formula & space group & functional & remark & result & experimental value \\
\hline
Mg$_{2}$ZnP$_{3}$H$_{3}$ & No. 5 & HSE06 & - & calculated lowest direct bandgap 2.60 eV; ρ 2.21 g/cm^3; energy above the convex hull of competing phases 46 meV atom⁻¹ & - \\
Ag4(SO4)Te & P213 & r²SCAN & - & calculated lowest direct bandgap 1.35 eV & - \\
ordered Sn$_{0.25}$Ge$_{0.5}$Si$_{0.25}$ & No. 122 & HSE06 & - & calculated lowest direct bandgap 1.06 eV & - \\
KTaMoO$_{6}$ & No. 3 & HSE06 & - & calculated lowest direct bandgap 3.50 eV; calculated E$_{g}$^SOC 3.28 eV; ρ 5.65 g/cm^3; energy above the convex hull of competing phases 33 meV atom⁻¹ & - \\
LaSbS$_{3}$ & No. 33 & HSE06 & - & calculated lowest direct bandgap 2.04 eV; calculated E$_{g}$^SOC 1.84 eV & - \\
CuAlTe$_{2}$ & No. 33 & HSE06 & - & calculated lowest direct bandgap 2.27 eV & CuAlTe2 (I-42d): band gap = 2.06 eV \\
monoclinic Ag$_{2}$CO$_{3}$ & - & HSE06 & - & calculated lowest direct bandgap 2.65 eV; calculated E$_{g}$^SOC 1.87 eV & band gap = 2.5 eV (monoclinic) \\
Na$_{3}$BiTe$_{3}$ & No. 198 & HSE06 & - & calculated lowest direct bandgap 1.93 eV & - \\
Cs$_{2}$MgAuAs & No. 194 & HSE06 & - & calculated lowest direct bandgap 1.20 eV; calculated E$_{g}$^SOC 1.09 eV & - \\
Sr3Al3TaSi2O14 & P321 & HSE06 & - & calculated lowest direct bandgap 6.46 eV & - \\
Hg$_{3}$(BF$_{4}$)$_{2}$F$_{4}$ & No. 2 & HSE06+D3 & - & calculated lowest direct bandgap 4.19 eV; calculated E$_{g}$^SOC 3.60 eV; ρ 5.68 g/cm^3; energy above the convex hull of competing phases -2 meV atom⁻¹ & - \\
Zn8(NH2)3(OH)2F11 & Pm & HSE06 & - & calculated lowest direct bandgap 4.87 eV; ρ 3.69 g/cm^3; energy above the convex hull of competing phases 19 meV atom⁻¹ & - \\
SnCl$_{4}$ & No. 14 & r²SCAN+rVV10 & - & calculated lowest direct bandgap 3.75 eV & - \\
MgZn$_{2}$TeSe$_{2}$ & No. 119 & HSE06 & - & calculated lowest direct bandgap 2.31 eV & - \\
KAsF$_{6}$ & No. 148 & HSE06 & - & calculated lowest direct bandgap 8.15 eV & - \\
K$_{3}$DySc$_{2}$O$_{6}$ & No. 12 & HSE06 & 4f levels left out & calculated lowest direct bandgap 5.55 eV; calculated E$_{g}$^SOC 5.36 eV & - \\
KPbBiTeO$_{6}$ & No. 4 & HSE06 & - & calculated lowest direct bandgap 3.38 eV; calculated E$_{g}$^SOC 2.50 eV & - \\
CsTh2I5 & Pbcm & HSE06 & - & calculated lowest direct bandgap 0.65 eV & - \\
Rb$_{2}$SeS$_{4}$ & No. 5 & HSE06+D3 & - & calculated lowest direct bandgap 2.34 eV; ρ 2.98 g/cm^3 & - \\
SrFe2OS2 & Pmmn & HSE06 & - & calculated lowest direct bandgap 2.48 eV & - \\
Pb3O4 & P42/mbc & HSE06 & - & calculated lowest direct bandgap 2.23 eV; calculated E$_{g}$^SOC 2.11 eV; ρ 8.61 g/cm^3; energy above the convex hull of competing phases -41 meV atom⁻¹ & band gap = 2.25 eV (red lead), density = 9070 kg/m³ (293 K) \\
Li$_{2}$BiTaO$_{6}$ & No. 146 & HSE06 & - & calculated lowest direct bandgap 3.00 eV; calculated E$_{g}$^SOC 2.97 eV & - \\
NaLiCuPO$_{4}$ & No. 145 & HSE06 & - & calculated lowest direct bandgap 4.49 eV; ρ 3.18 g/cm^3; energy above the convex hull of competing phases 68 meV atom⁻¹ & - \\
Tl$_{6}$Ti$_{2}$O$_{7}$ & No. 148 & HSE06 & - & calculated lowest direct bandgap 3.00 eV & - \\
Zn$_{2}$HfO$_{4}$ & No. 148 & HSE06 & - & calculated lowest direct bandgap 4.55 eV; calculated E$_{g}$^SOC 4.55 eV; ρ 6.63 g/cm^3; energy above the convex hull of competing phases 134 meV atom⁻¹ & - \\
ordered Cd$_{0.25}$Zn$_{0.75}$S & No. 160 & HSE06 & - & calculated lowest direct bandgap 2.71 eV; calculated E$_{g}$^SOC 2.68 eV & Cd0.25Zn0.75S (alloy, P63mc): band gap = 3.2 eV (film, optical absorption) \\
Mg$_{3}$WO$_{6}$ & No. 139 & HSE06 & - & calculated lowest direct bandgap 1.51 eV; calculated E$_{g}$^SOC 1.42 eV & - \\
Lu$_{3}$V$_{7}$SbSiO$_{24}$ & No. 1 & HSE06 & - & calculated lowest direct bandgap 2.68 eV; ρ 5.67 g/cm^3 & - \\
YScO$_{3}$ & No. 73 & HSE06 & - & calculated lowest direct bandgap 5.66 eV; calculated E$_{g}$^SOC 5.64 eV; ρ 4.53 g/cm^3; energy above the convex hull of competing phases 38 meV atom⁻¹ & YScO3 (perovskite, Pnma): density = 4.931 g/cm³ (from unit-cell volume); YScO3 (phase not stated): band gap = 5.8 eV (film, co-sputtered on Ge) \\
NdYZn2As2O2 & R3m, rhombohedral & HSE06 & 4f levels left out & calculated lowest direct bandgap 1.72 eV; calculated E$_{g}$^SOC 1.50 eV & - \\
Cs3Li2GeAs3 & C2/m & HSE06 & - & calculated lowest direct bandgap 1.50 eV; calculated E$_{g}$^SOC 1.41 eV & - \\
Ca2Al2O5 & Pbam & HSE06 & - & calculated lowest direct bandgap 5.34 eV & - \\